Simulation summary

DFT-PBEsol run on InHg2AgS4(010) surface (#8), 4.1 Å thin film finished: surface energy σ = 0.24 J/m^2
r2SCAN+rVV10 run on V2Al3 (P4132), (110) surface, 9.4 Å film finished: WF = 4.33 eV
rMS-RPBEl run on Fe4YbGe2(100) surface (#136), 10.6 Å thin film (remark: 4f moments left out) finished: density of states within about 0.2 eV of the Fermi energy = 0.760 states/eV per atom, degree of spin polarisation around EF = -22.00 %, maximum local spin moment = 2.393 μ_B
DFT-PBEsol run on ZrSc2O(11-20) surface (#194), 7.9 Å thin film finished: density of states within about 0.2 eV of the Fermi energy = 0.970 states/eV per atom
WC run on Mg6RhPt (C2/m), neutral Rh vacancy, 32-atom cell, from the pure elements (remark: doubtful: it includes the strain energy of another functional's geometry) finished: formation energy = 1.29 eV
r2SCAN+rVV10 run on ZrIn2I6 (#148) finished: a = 8.039 Å, c = 19.27 Å, mass density = 4.999 g cm⁻³, mean NN distance = 2.983 Å, average interlayer spacing = 6.422 Å
DFT-PBEsol run on Pt5Ge(110) surface (#12), 8.9 Å thin film finished: computed bandgap energy = 0.00 eV
DFT (LDA) run on CrAl, (110) film, about 11 Å thick, with In for the outermost Al (remark: doubtful) finished: net spin moment = 0.20 μB per atom
DFT-PBEsol run on Cu7SrO12 (#204), N_O defect, 1 of 24 replaced finished: substitution energy = 3.36 eV
MACE-MPA-0 (machine-learned potential) run on CuPd2Zr(100) surface (#59), 4.6 Å thin film finished: surface energy σ = 1.29 J/m^2
DFT (LDA) run on Al2LaCaSi2 (#12) finished: computed bandgap energy = 0.00 eV
DFT (r2SCAN) run on HfSb (#198) finished: a = 5.611 Å; vs expt.: a = 5.59 Å (FeSi type (B20))
DFT-PBEsol run on AcCuF6 (R-3m), (11-20) surface, 7.1 Å film finished: E_vac − E_CBM = 7.89 eV
r2SCAN+D3(BJ) run on 1T-TiS2 (#164) finished: a = 3.403 Å, c = 5.684 Å, mass density = 3.261 g cm⁻³, mean NN distance = 2.416 Å, mean bond length at the Ti site for 6-fold coordination = 2.416 Å; vs expt.: a = 3.407, c = 5.695 Å (C6 (CdI2 type), 298 K, near-stoichiometric, slightly Ti-rich), density = 3.22 g/cm³ (approximate)
mBJ run on rutile SnO2, Ni_Sn defect, 1 of 8 replaced (remark: doubtful) finished: computed max. energy gap near EF = 1.189 eV; vs expt.: undoped SnO2 (rutile, P42/mnm): band gap = 3.8 eV (powder, UV-vis-NIR diffuse reflectance)
DFT (r2SCAN) run on B2 PdCu (Pm-3m), Hf substituting for Cu, 6.25% Hf finished: a = 3.001 Å, average distance from the dopant site to its 8 nearest neighbors = 2.640 Å, relative change in volume per atom = 1.795 %